formula	space group	case	method	remark	result	experimental value
trigonal HfTi₂SiC₄	#156	-	SevenNet-0 (machine-learned potential)	doubtful: it relaxed to a cell whose proportions differ from the given one's by over 8%	lowest optical phonon at the zone centre (negative if imaginary) 94.82 cm⁻¹	-
SrGeP2	I-42d	-	HSE	-	calculated smallest direct gap 2.088 eV	-
rhombohedral Cd₅SSeTe₃	#160	uniaxial [0001] strain of +1.6%, laterally clamped	GGA-PBEsol	-	energy relative to the unstrained cell 1.837 meV/atom; uniaxial stress, positive in tension 1.179 GPa	-
rhombohedral Y₂Al₂Se	#166	at the lattice parameters of Y₂Ga₂Se	BLYP	-	density of states within about 0.2 eV of the Fermi level 0.312 states/eV per atom	-
Pb5S2Se2Te	R3m	+2% uniaxial strain along [0001], other dimensions held	GGA-PBEsol	without LO-TO splitting	highest zone-center phonon frequency 214 cm-1	-
tetragonal La₂PdCu	#123	-	GAM	-	density of states within about 0.2 eV of the Fermi level 1.253 states/eV per atom; mean Fermi velocity 3.049 10⁵ m/s; Drude plasma energy (mean over directions) 3.913 eV; Drude plasma energy (in the basal plane) 4.039 eV; Drude plasma energy (along c) 3.648 eV; resistivity times mean free path, ρλ (mean over directions) 12.03 10⁻¹⁶ Ω m²	-
monoclinic CuInAg	#11	-	optB86b-vdW	doubtful: it includes the strain energy of another functional's geometry	formation energy 0.0 eV/atom	-
tetragonal Ca₃SnSe₄	#123	biaxially strained by -1.6% in the (001) plane	HSE	-	volume 26 Å³/atom	-
rhombohedral Sr₂BiSbO₆	#148	-	BEEF-vdW	doubtful: the cell and its end members may not have kept one structure	energy of mixing from SrBiO3 and SrSbO3 in the R-3 structure -120.2 meV/atom	-
Ti4AuAsC2	P-6m2	-	LDA	-	density of states within about 0.2 eV of the Fermi level 0.686 states/eV per atom	-
InAl7N5As2P	Pm	-	MACE-MPA-0 (machine-learned potential)	-	shear modulus (Hill average) 45.74 GPa; Young's modulus (Hill average) 122.2 GPa; highest zone-centre vibration of the computed cell 693.6 cm⁻¹; energy of mixing from InAl7N5P3 and InAl7N5As3 in the Pm structure 9.793 meV/atom; Poisson's ratio (Hill average) 0.336; Vickers hardness (empirical estimate) 6.907 GPa	-
tetragonal Mg₃Pt₂In	#123	-	LDA	-	volume 17 Å³/atom	-
orthorhombic In₃Ga₂AlSb₆	#25	-	B3PW91	-	calculated band gap 0.9 eV	-
CaZn2P2	P-3m1	+4.5% uniaxial strain along [11-20]	PET-MAD-S 1.6 (machine-learned potential)	-	volume 20 Å³/atom	unstrained CaZn2P2 (P-3m1): volume 19.31 Å³/atom (diffraction)
monoclinic Ag₂VPO₆	#12	+2% biaxial (010) strain at constant perpendicular cell length	HSE	-	calculated smallest direct gap 3.437 eV	-
tetragonal Rb₂SeBr₄	#139	biaxially strained by -1% in the (110) plane	SG4	-	calculated smallest direct gap 1.958 eV	-